Simulation summary

Calculations on NbV$_{5}$MoMn intermetallic (Amm2, no. 38) with GGA-PBEsol yield a volume of 13.4 Å³/atom. With GGA-PBEsol, we obtain for potassium hafnium oxide (KHfO$_{3}$) (C2/m, no. 12) a volume of 14.0 Å³/atom. Calculations on SnPbCdZnRb$_{4}$ (Cm, no. 8) with r²SCAN yield a volume of 41.1 Å³/atom. With r²SCAN, we obtain for Ag$_{5}$CuAs$_{2}$S$_{8}$ (C2, no. 5) a volume of 21.8 Å³/atom. With r²SCAN, we obtain for AgTl$_{2}$Rb$_{3}$O$_{2}$S (P-4m2, no. 115) a volume of 30.2 Å³/atom. Measurements on Te (P3121) find a volume of 34.00 Å³/atom (diffraction). Calculations on Te (C2, no. 5) with r2SCAN+D3(BJ)-ATM+SOC yield a volume of 34.8 Å³/atom. Calculations on Ca2Cu2Si (C2/c) with PET-OMat-S (machine-learned potential) yield a volume of 19.8 Å³/atom. With HSE, we obtain for Fe$_{3}$Al intermetallic (Immm, no. 71) (remark: doubtful: it relaxed to a cell whose proportions differ from the given one's by over 8%) a volume of 12.6 Å³/atom.